{"formula": "pyrite-type osmium diselenide", "xc": "vdW-DF-cx", "calculated band gap [eV]": 0.00}
{"formula": "Fe2MnGa", "sg": "Fm-3m, no. 225", "xc": "revTPSS", "remark": "in its own antiferromagnetic order", "magnetic moment [μB/atom]": 0.00}
{"formula": "rutile manganous fluoride", "lab value": "bulk modulus 88.3 GPa (single crystal, Voigt-Reuss-Hill average of measured single-crystal constants)", "xc": "r²SCAN+U, Reuss's bound at 300 K", "bulk modulus [GPa]": 92}
{"formula": "LiIn", "sg": "Fd-3m", "xc": "r²SCANh", "Debye temperature [K]": 259}
{"formula": "rock-salt ytterbium(II) sulfide", "sg": "Fm-3m, no. 225", "lab value": "zone-centre TO phonon 195 cm⁻¹ (300 K)", "xc": "vdW-DF-cx", "remark": "without LO-TO splitting", "highest zone-center phonon [cm-1]": 240}
{"formula": "Heusler Co2TiSn", "sg": "Fm-3m, no. 225", "lab value": "ordered moment 1.03 μB (for Co, Moment per Co)", "xc": "vdW-DF-cx", "spin moment of Co [μB]": 1.04, "spin moment of Ti [μB]": 0.02}
{"formula": "LiZnP", "sg": "F-43m", "lab value": "a = 5.779 Å (MgAgAs type)", "xc": "optB88-vdW", "lattice constant a [Å]": 5.747}
{"formula": "Bi2Hg3S2Cl8", "sg": "C2/m", "lab value": "a = 12.938, b = 7.383, c = 9.261 Å (on the paper's own axes)", "xc": "DFT-PBE", "lattice constant a [Å]": 13.228, "lattice constant b [Å]": 7.587, "lattice constant c [Å]": 9.583, "cell angle β [degrees]": 116.97}
{"formula": "Y3Fe5O12 (yttrium iron garnet)", "sg": "Ia-3d, no. 230", "lab value": "saturation moment per atom 0.251 μB (garnet, 0 K)", "xc": "HSE06+D3", "magnetic moment [μB/atom]": 0.25}
{"formula": "CeCu2Si2", "sg": "I4/mmm, no. 139", "xc": "DFT-PBEsol", "formation energy [eV/atom]": -0.60}
{"formula": "β-disilver telluride", "sg": "P2_1/c, no. 14", "lab value": "formation enthalpy -36 kJ/mol, or -0.124 eV/atom (298.15 K)", "xc": "B3LYP", "formation energy [eV/atom]": -0.18}
{"formula": "cubic silicon diphosphate", "sg": "Pa-3, no. 205", "lab value": "SiP2O7 (P21/c): volume 10.88 Å³/atom (diffraction)", "xc": "DFT-PBEsol", "volume [Å³/atom]": 11.4}